Simulation summary

At the MACE-MPA-0 (machine-learned potential) level, InGa4Sb5 in I-4 shows an elastic constant C44 of 33.78 GPa, an isotropic Poisson ratio (VRH) of 0.284, a Vickers hardness predicted by an empirical model of 3.610 GPa, a polycrystalline longitudinal elastic wave velocity v_l of 3.841 km s⁻¹, a polycrystalline transverse sound velocity of 2.109 km s⁻¹ and a θ_D from the mean sound velocity of 222.9 K.
According to PBEsol, rhombohedral CrCsS2 in R-3m has a G_Hill of 36.07 GPa, an aggregate Young's modulus Y (VRH) of 90.03 GPa, an elastic constant C11 of 112.8 GPa, an elastic constant C12 of 31.24 GPa, an elastic constant C13 of 33.48 GPa and an elastic constant C33 of 114.2 GPa.
According to PBEsol, hexagonal S2SnTa in P63/mmc (remark: without LO-TO splitting) has an ω_max(Γ) of 399 1/cm.
According to rSCAN, tetragonal AlTi in P4/nmm ([100] axis strained uniaxially by -1.5%) has a mean density of states in a window of roughly ±0.2 eV centred on E_F of 0.885 states/eV per atom, a mean Fermi velocity ⟨v_F⟩ of 2.693 10⁵ m/s, a strain energy per atom of 1.847 meV atom⁻¹ and a σ (uniaxial, tension positive) of -2.670 GPa.
At the PBE+D3(BJ) level, trigonal SeTeV in P-3m1 shows a magnetic moment per atom of 0.29 μB/atom.
At the r2SCAN level, cubic perovskite CaHfO3 in Pm-3m (remark: doubtful) shows a ⟨d_NN⟩ of 2.203 Å and an avg. NN distance at the Hf site (6 neighbors) of 2.034 Å.
According to LAK, orthorhombic In3Na2PbSn2 in Pmmm has a total density of states (TDOS) at E_F of 0.484 states/eV per atom.
According to LDA, tetragonal O6PbSnSr2 in P4/mmm (remark: doubtful) has a mean density of states in a window of roughly ±0.2 eV centred on E_F of 0.072 states/eV per atom.
At the PBEsol level, monoclinic Al5As3GaSb3 in Pm shows a lattice parameter a of 7.250 Å, a unit-cell parameter b of 4.189 Å, a lattice constant c of 10.25 Å, a density of 4.239 g/cc, a ⟨d_NN⟩ of 2.529 Å and a lattice angle β of the conventional cell of 90.02 deg.
At the PBEsol level, tetragonal GePd2Si2 in I4/mmm (using the Ni2GeSi2 cell parameters) shows a ⟨d_NN⟩ of 2.358 Å and an avg. NN distance at the Pd site (4 neighbors) of 2.333 Å.
At the PBE level, orthorhombic NTiZr in Pmn21 shows a formation energy from the elements of -1.24 eV atom⁻¹.
According to PBEsol, PbGeCO in R3m has a lattice parameter a of 3.770 Å, a lattice constant c of 15.39 Å, a density of 8.093 g/cc and a ⟨d_NN⟩ of 2.119 Å.
At the PBEsol level, orthorhombic Al2As3Ga2Sb in Fmm2 shows a d_max from Al to its first coordination shell of 2.627 Å.
At the PBE level, a 2D form of Te2Zr shows an EA of 5.17 eV.
In experiments on Tl (Im-3m), the volume is 29.25 Å³/atom (diffraction). According to r2SCAN, bcc Tl has an atomic volume of 30.0 Å³ per atom.
At the PET-MAD-S 1.6 (machine-learned potential) level, trigonal C7GeSi6Sn2 in P3m1 (+0.8% (0001) biaxial strain) shows a strain energy per atom of 1.940 meV atom⁻¹ and an average in-plane normal stress (+ tensile, − compressive) of 3.014 GPa.
According to r²SCAN0, orthorhombic O7TaY3 in Cmcm has a calculated smallest direct gap of 6.188 eV.
At the LDA level, tetragonal AlBi4CdSr2 in I-4m2 shows a mean density of states in a window of roughly ±0.2 eV centred on E_F of 0.253 states/eV per atom.
According to PBEsol, Zr8C3N5 in C2/m (C2/m order with 46% unlike pairs) has a mean density of states in a window of roughly ±0.4 eV centred on E_F of 0.269 states/eV per atom and a relative energy vs. Cm ordering of -4.978 meV atom⁻¹.
According to PBEsol, trigonal Ge5Si3 in P3m1 ([11-20] axis strained uniaxially by -0.8%) (remark: without LO-TO splitting) has an ω_max(Γ) of 475 1/cm.
According to r2SCAN, monoclinic GeO4Sn3 in Cm (pressurized to 1 GPa) has a calculated smallest direct gap of 1.934 eV.
At the PBE+U level, orthorhombic C4FeGd2 in Ibam shows a formation energy from the elements of -0.23 eV atom⁻¹.
As measured, unstrained Sb2SeTe2 (R-3m) has a volume of 30.32 Å³/atom (302 K, diffraction). According to PBE+D3(BJ), tetradymite-type Sb2SeTe2 (+3% (0001) biaxial strain) has an atomic volume of 30.5 Å³ per atom.
According to PBEsol, tetragonal CsLaMoO5 in P4/nmm has an orientationally averaged effective hole mass (harmonic average) of 2.829 mₑ.
At the MACE-MPA-0 (machine-learned potential) level, orthorhombic CrMnSe2 in Imm2 shows a formation energy from the elements of -0.35 eV atom⁻¹.
At the r2SCAN level, wurtzite ILi shows a lowest zone-centre optic mode frequency (negative when imaginary) of 31.82 1/cm.
Experiment gives ZnSe (F-43m) a hole mass of 0.6 m_e (density-of-states). According to WC, zinc-blende ZnSe in F-43m has an orientationally averaged effective hole mass (harmonic average) of 0.226 mₑ.
Experimentally, GaPO4 (P3121) has an electronic permittivity of 2.57 (optical). Experimentally, GaPO4 (cristobalite type) has a refractive index of 1.56 (at 589 nm). At the PBE level, GaPO4 in I-4 shows a lowest zone-centre optic mode frequency (negative when imaginary) of 129.3 1/cm, an orientationally averaged electronic relative permittivity ε_r,∞ of 2.442, a static refractive index n(0) averaged over directions of 1.563 and an optical anisotropy Δn (n_e − n_o) of 0.013.
According to MACE-MPA-0 (machine-learned potential), trigonal Al3AsNP in P3m1 ([0001] axis strained uniaxially by -1.5%) has a strain energy per atom of 2.164 meV atom⁻¹ and a σ (uniaxial, tension positive) of -2.590 GPa.
At the vdW-DF-cx level, tetragonal AsIn in P4/nmm (remark: doubtful) shows a mean density of states in a window of roughly ±0.2 eV centred on E_F of 0.204 states/eV per atom.
According to SevenNet-0+D3(BJ) (machine-learned potential), monoclinic Cl2HMgNa in P2/m has a lowest zone-centre optic mode frequency (negative when imaginary) of 41.61 1/cm.
According to PET-OMat-S (machine-learned potential), rhombohedral Bi2FeMnO6 in R3 has an atomic volume of 12.9 Å³ per atom.